Simulation summary

MgVO3 (space group Cmcm), (010) surface plane, 20.3 Å thin film | MS1 | calculated band gap 1.88 eV
Nb3V5 (space group Cmmm) | optPBE-vdW | calculated band gap 0.00 eV
Cd3STe2 (space group P3m1) | DFT (r2SCAN) | calculated band gap 0.59 eV
Ba2In3Bi2, film with its surfaces parallel to the (100) planes, approximately 12 Å thick, indexed in the unit cell of the ordered structure | hybrid DFT (HSE06) | calculated band gap 0.00 eV
Ca3Cu7MgZn (space group R-3m) | DFT (PBEsol) | calculated band gap 0.00 eV
Ti3GaO (space group Cmcm), (110) surface plane, 5.9 Å thin film | hybrid DFT (HSE06) | calculated band gap 0.00 eV; vs experimental value: bulk Ti3GaO (Cmcm): band gap 0 eV (metallic, no gap)
CdHgS2 (space group R3m), (11-20) surface, 4.1 Å film | SCAN | calculated band gap 1.86 eV
Mg3ZnW4N8 (space group C2/m) | GW (G0W0@r2SCAN) | calculated band gap 1.27 eV
ZrNbO4 (space group C2/m), (001) surface plane, 12.8 Å thin film | r2SCAN-L (remark: doubtful: a missing or small moment may come from starting with too little spin, or none) | calculated band gap 0.00 eV
Co2Pd3Ni2 (space group R3m), (11-20) surface plane, 6.5 Å thin film | SOGGA | calculated band gap 0.00 eV
AgAl3 (space group Pmmn) | hybrid DFT (HSE06) | calculated band gap 0.00 eV
Sc3Ru2Co (space group P4/mmm), (101) surface plane, 11.9 Å thin film | hybrid DFT (HSE06) | calculated band gap 0.00 eV
Ti2Se3 (space group R-3c), (10-11) surface, 7.8 Å film | hybrid DFT (HSE06) | calculated band gap 0.56 eV
ZrCu2Zn (space group Fm-3m), (110) surface, 8.7 Å film | HSE12s | calculated band gap 0.00 eV
In4AlPAs4 (space group I-4m2) | hybrid DFT (HSE06) | calculated band gap 0.95 eV
SmScO3 (space group Pnma) | HISS | calculated band gap 5.53 eV; vs experimental value: SmScO3 (Pnma): optical gap 5.55 eV (from extrapolating the direct absorption edge, at an unstated temperature, by spectroscopic ellipsometry, on a film)